Calculated properties

crystal  symmetry  system  method  remark  result  experiment
calcite-type AlBO3  R-3c  Pb substituting for Al, 1 in 8  GGA-PBE  -  energy of substitution 7.01 eV  -
NiAs₂O₄  P4₂/mbc  neutral As monovacancy (VAs), 28-atom host supercell  GGA-PBEsol  -  average outward displacement of the defect's nearest neighbors 0.079 Å; maximum host-atom displacement Δr_max 0.312 Å  -
InAlN2  R-3m  -  GGA-PBE  -  volume per atom 10.7 Å³/atom  -
AlGa₂B₃N₃As₃  P6̄2m  -  r2SCAN+rVV10  -  hole eff. mass (directional harmonic avg.) 0.213 m₀  -
ordered Hf₁.₅Ti₀.₅N(010)  Amm2  thickness t = 3.7 Å  GGA-PBEsol  -  calculated band gap E_g 0.00 eV  -
thortveitite (scandium pyrosilicate)  C2/m  -  GGA-PBE  -  ΔE_f -3.17 eV atom⁻¹  -
nitratine (nitrate of soda)  R3̄c  substitutional Si impurity at the N site (SiN), x_Si = 12.5%  GGA-PBEsol  -  calculated width of the largest electronic gap close to E_F 2.982 eV; calculated energy gap between occupied and unoccupied states 0.028 eV  -
hexagonal lanthanum sesquioxide  -  neutral O monovacancy (VO) (6-fold site), 30-atom host supercell  HSE06@PBE  -  calculated width of the largest electronic gap close to E_F 3.956 eV; calculated energy gap between occupied and unoccupied states 1.237 eV  undoped La2O3 (P-3m1): band gap = 5.4 eV
marcasite iron ditelluride  -  -  SevenNet-l3i5 (machine-learned potential)  -  volume per atom 21.3 Å³/atom  volume = 21.44 Å³/atom (diffraction)
CsK3Hg4Sb4  P2/m  -  GGA-PBE  -  cell parameter a 8.503 Å; unit-cell edge length b 4.908 Å; unit cell dimension c 10.87 Å; cell angle beta (conventional cell) 90.21 degrees  -
1T-tantalum disulphide  -  freestanding sheet, 4L  r²SCAN  -  density of states within about 0.2 eV of the Fermi energy 0.460 states/eV per atom  -
hieratite (KSF)  -  (110) surface plane, thickness t = 8.6 Å  PET-MAD-S 1.6 (machine-learned potential)  -  surface energy σ 0.25 J m⁻²  -
TiVMnCo  P4mm  -  GGA-PBE  -  ΔE_f -0.28 eV atom⁻¹  -
TiPtSi(010)  Pnma  thickness t = 3.8 Å  HSE  -  electron affinity χ 4.33 eV  -
IrCoCu₂Al₄  Cmm2  neutral Al monovacancy (VAl) (site 3 of 3), 32-atom host supercell  optB88-vdW  -  density of states within about 0.4 eV of the Fermi energy 0.261 states/eV per atom  -
ordered MoSe₀.₅Te₁.₅  P3m1  substitutional Bi impurity at the Se site (BiSe), site fraction 1/4  DFT-LDA  -  calculated width of the largest electronic gap close to E_F 0.230 eV; calculated energy gap between occupied and unoccupied states 0.000 eV  -
ThOs₂B₂  Fddd  substitutional Ir impurity at the Os site (IrOs), x_Ir = 25%  GGA-PBEsol  -  density of states within about 0.4 eV of the Fermi energy 0.430 states/eV per atom  -
R8 elemental silicon(101̄1)  R3̄  H-passivated thin film, t = 19.6 Å  GGA-PBEsol  -  work function Φ 4.10 eV  -
CsBrF₆ (cesium hexafluorobromate(V))  R3̄  (112̄0) surface plane, thickness t = 11.9 Å  GGA-PBE  -  ionization potential 8.21 eV  -
rhombohedral elemental bismuth(112̄0)  -  thickness t = 6.8 Å  DFT-LDA  -  calculated band gap E_g 0.17 eV  bulk Bi (R-3m): smallest direct gap = 0.01 eV (semimetal, gap at L point, approximate)
WMoSe2Te2  P3m1  Sb substituting for W, 1 in 4  rev-vdW-DF2  -  energy of substitution 3.37 eV  -
TiSnO₄  P6₃mc  -  SCAN  doubtful: it includes the strain energy of another functional's geometry  ΔE_f -2.32 eV atom⁻¹  -
Pt₃S₂Se₄  C2/m  freestanding sheet, 2L  DFT-LDA  -  ionization potential 5.22 eV  -
C54 titanium disilicide(001)  -  thickness t = 10.7 Å  GGA-PBE  -  mean NN distance 2.519 Å; z_max − z_min of the slab's atomic positions 8.555 Å; shortest interatomic distance 2.490 Å  -
BiSb₃Se₂Te₄  Cm  freestanding sheet, layer count 1  PBE+D3(BJ)  -  calculated band gap E_g 0.70 eV  -
Sb₂Te₃ (diantimony tritelluride)  -  freestanding sheet  GGA-PBE  -  ionization potential 5.02 eV  -
Tl2WCl6  Fm-3m  (110) surface, 14.2 Å film  GGA-PBEsol  -  work function Φ 4.56 eV  -
VCoSi(110)  F4̄3m  thickness t = 11.4 Å  r²SCAN  -  electron affinity χ 4.42 eV  -
AgCoAl  I4mm  neutral Ag monovacancy (VAg), 27-atom simulation cell, with respect to the elemental phases  PET-OMat-S (machine-learned potential)  -  ΔE_f 1.13 eV  -
Ge₂Sb₂Te₅ (GST225)  Cm  (010) surface plane, thickness t = 6.0 Å  GGA-PBEsol  -  ionization potential 4.38 eV  -
ordered SnS₁.₅Se₀.₅  P3m1  neutral S monovacancy (VS) (site 2 of 6), 36-atom simulation cell, with respect to the elemental phases  PBE+D3(BJ)  -  ΔE_f 1.52 eV  -
tetragonal barium metatitanate  -  neutral O interstitial (Oᵢ), 30-atom host supercell  GGA-PBEsol  -  maximum host-atom displacement Δr_max 0.734 Å  -